PBEsol gives gamma-CuTi a volume of 14 Å³ per atom. As measured, it has a volume of 14.22 Å³/atom (diffraction).

SevenNet-l3i5 (machine-learned potential) gives Ta₂YScO₈ (space group C2) a bulk modulus of 150 GPa.